Computed values

Calculations on trigonal BiCdKCl6(11-20) (P312, trigonal) (6.9 Å thick) with HSE12s (remark: doubtful: it includes the strain energy of another functional's geometry) yield a surface energy σ of 0.1 J m-2.
Calculations on orthorhombic VZr2N3(010) (Immm, orthorhombic) (8.9 Å thick) with DFT (LDA) yield a vacuum work function of 2.8 eV.
Calculations on the (101) surface of Pt4GaSn (P4/mmm) (10.2 Å film) with DFT-HSE06 yield a vacuum work function of 5.0 eV.
Calculations on tetragonal U2SbN2 (I4/mmm, tetragonal) with DFT-r2SCAN yield an average DOS within approximately ±0.4 eV of the Fermi level of 0.909 states/eV per atom, a spin polarization near the Fermi level of 91.68 % and a maximum local spin moment of 1.325 μB.
With DFT-PBEsol, we obtain for monoclinic ZrMo2O8 (zirconium(IV) molybdate) (C2/c, monoclinic) a volume of 13 Å³/atom. When it is measured, the volume is 13.00 Å³/atom (diffraction).
With DFT-HSE06, we obtain for Cd-site Zn (site 2 of 2) in tetragonal Cd3BeS4 (I-42m, tetragonal) (1/12 substitution) a theoretical largest E_g near the Fermi energy of 2.783 eV and a theoretical HOMO-LUMO gap of 2.783 eV.
Calculations on a 2D sheet of tetragonal WFeO4Cl (P4/nmm, tetragonal) (2-layer slab) with vdW-DF-cx (remark: not the ground state) yield a net magnetization of 0.7 μB/atom.
With DFT-PBEsol, we obtain for the (101) surface of Zr3Au2In (P4/mmm) (12.0 Å film) an average DOS within approximately ±0.2 eV of the Fermi level of 1.049 states/eV per atom.